Bi2Ba8AsP (space group Amm2) by rev-vdW-DF2 => mean atomic volume 42.3 A^3/atom
wurtzite CdTe (space group P63mc) by Stillinger-Weber (force field) => mean atomic volume 34.4 A^3/atom; vs experimental value: CdTe (F-43m): volume = 34.01 Å³/atom (diffraction)
FeMn3Te4 (space group P-3m1) by SevenNet-0 (machine-learned potential) (remark: without LO-TO splitting) => ω_max(Γ) 156 1/cm
4H-elemental silver (0001) (space group P63/mmc), 16.3 Å thick film by DFT-PBEsol => near-Fermi-level density of states (DOS, window half-width ≈ 0.2 eV) 0.290 states/eV per atom